DFT results

| formula | space group | case | theory | calculated largest energy gap near the Fermi level [eV] | calculated highest occupied to lowest unoccupied eigenvalue gap [eV] | experiment |
|---|---|---|---|---|---|---|
| Al1 In1 N6 Sc4 | Cm | - | PBEsol | 0.920 | 0.920 | - |
| Cs1 H4 Rb3 | Pm-3m | - | PBE+D4 | 2.425 | 2.425 | - |
| Ge2 Si3 | P-1 | point defect In_Ge (next to 2 Ge and 2 Si), sublattice concentration 1/16 | r2SCAN | 0.565 | 0.000 | - |
| S1 Se7 W4 | P3m1 | point defect Br_Se (site 2 of 7), sublattice concentration 1/21 | HSE06 | 0.906 | 0.000 | - |
| Mg2 O5 Zn3 | R3m | point defect F_O (site 1 of 5), F doping level: 6.67% | PBE | 0.829 | 0.000 | Zn0.6Mg0.4O (alloy, wurtzite, P63mc): optical gap = 4.35 eV (film, 298 K, approximate, excitonic absorption edge, barrier layers, optical transmittance) |
| matlockite-type PbFBr | - | point defect I_Br, sublattice concentration 1/8 | PBE0@PBE | 3.972 | 3.972 | - |
| LiH2N | C2 | - | LDA | 3.227 | 3.227 | - |
| half-Heusler yttrium platinum antimonide | - | - | AM05 | 0.612 | 0.612 | band gap = 0.16 eV (high-temperature resistivity) |
| palladium(II) selenate | C2/c | - | PBE | 1.339 | 1.339 | - |
| In1 O4 Sc1 Zn1 | R3m | - | r²SCAN+D3(BJ) | 2.351 | 2.351 | - |
| Ge2 N8 Si1 Sn3 | C2/m | point defect Si_Sn^× (6-fold site), 28-site supercell | HSE06@PBE | 2.308 | 2.308 | - |
| Bi3 Sb1 Se6 | - | point defect V_Se^× (site 2 of 6) in a sheet, 20-site supercell | HSE06@PBE | 0.795 | 0.652 | - |